First-principles data

Crystal  Symmetry  System  Functional  Remark  Result  measured
AlB4P5  Cm  -  PET-OMAD-S (machine-learned potential)  doubtful: the cell isn't fully relaxed  Hill shear modulus 104.6 GPa; VRH Young's modulus 251.2 GPa; Poisson's ratio (Voigt–Reuss–Hill average) 0.201; estimated Vickers hardness (empirical correlation) 15.79 GPa; vL (polycrystal) 9.865 km s⁻¹; polycrystalline shear wave velocity 6.037 km s⁻¹  -
ordered CdS0.75Se0.25  Amm2  -1.5% uniaxial strain along [010]  AM05  -  calculated minimum vertical band gap 1.028 eV  -
WMo3S8  Imm2  -  PET-OMat-S+D3(BJ) (machine-learned potential)  -  frequency of the lowest Γ-point optical mode (negative values denote imaginary frequencies) 26.16 1/cm  -
Ta2SbVO10  Pm  -  DFT (LDA)  -  conduction-band effective mass 0.84 m_0  -
Ga4PN3  P-43m  -  DFT-PBEsol  -  V/N 13.3 Å³/atom  -
WMo2S6  P3m1  +2% uniaxial strain along [11-20], other dimensions held  DFT-PBEsol  doubtful  conduction-band effective mass 0.65 m_0  -
In2GaAl2P5  R3m  +2.4% uniaxial strain along [1-100]  DFT-HSE06  -  calculated E_gap 1.82 eV  -
tetragonal perovskite barium metatitanate  -  +1.2% uniaxial strain along [110]  GW (G₀W₀@PBE)  -  calculated minimum vertical band gap 3.575 eV  unstrained BaTiO3 (tetragonal, P4mm): smallest direct gap 3.13 eV (single crystal, 298 K, from k^2 extrapolation, optical absorption edge)
FeCoMn2  F-43m  -  DFT-PBE  -  V/N 11.4 Å³/atom  -
Cs2AgInBr3Cl3  Cmcm  -  DFT-PBEsol  -  V/N 30.5 Å³/atom  -
rock-salt barium monosulfide  Fm-3m  -1% uniaxial strain along [110]  DFT-PBEsol  -  V/N 31.9 Å³/atom  unstrained BaS (Fm-3m): volume 32.58 Å³/atom (diffraction)
ordered InSe0.5S0.5  P-6m2  -  GW (G₀W₀@PBEsol)  -  calculated minimum vertical band gap 1.044 eV  -
MnCuAlSn  P4mm  +3.6% biaxial strain in the (001) plane  DFT-PBEsol  -  out-of-plane strain ε⊥ for the (001) orientation -6.422 %  -
Ba2TiPbO6  P4/mmm  -  DFT-PBEsol  doubtful: the gap is so narrow that the bands may be crossed or inverted  calculated E_gap 0.12 eV  -
Pb2AlBiO6  Fm-3m  at 4 GPa  DFT-PBE  -  V/N 13.2 Å³/atom  -
monoclinic hafnium(IV) oxide  -  +2.4% biaxial strain in the (001) plane  DFT-r2SCAN  -  V/N 11.7 Å³/atom  unstrained HfO2 (P21/c): volume 11.53 Å³/atom (diffraction)
zinc tin diarsenide (ZnSnAs2)  I-42d  on the lattice of ZnSnSb2  DFT-PBEsol  without LO-TO splitting  highest-frequency Γ mode without LO–TO splitting 171 1/cm  -
Sr2TiSnO6  P4/mmm  -  DFT-PBE  -  calculated minimum vertical band gap 2.298 eV  -
RuCo3NiSi10  Imm2  -  SevenNet-l3i5 (machine-learned potential)  doubtful: it relaxed to a cell whose proportions differ from the given one's by over 8%  V/N 13.3 Å³/atom  -
ScAuSTe  Pmm2  -  DFT-PBEsol  -  ρ 7.521 g/cm^3; avg. NN distance rNN 2.541 Å; a 4.113 Å; b 4.620 Å; lattice parameter c 4.666 Å; average distance from the Au site to its 2 nearest neighbors 2.510 Å  -
zirconium sulfocarbide MAX phase  -  at 5 GPa  DFT-PBEsol  -  V/N 14.7 Å³/atom  Zr2CS (P63/mmc) at ambient pressure: volume 15.12 Å³/atom (diffraction)
ScGe2SbS5  -  isolated sheet, +2% uniaxial strain along a shortest lattice vector  DFT-HSE06  doubtful  valence band maximum below the vacuum level 6.88 eV  -
RbK5Cl6  C2/m  +1.5% biaxial strain in the (100) plane  PET-MAD-S 1.6 (machine-learned potential)  -  V/N 32.4 Å³/atom  -
thallium thiogallate (TlGaS2)  -  isolated sheet  DFT-PBEsol  doubtful  valence band maximum below the vacuum level 6.51 eV  -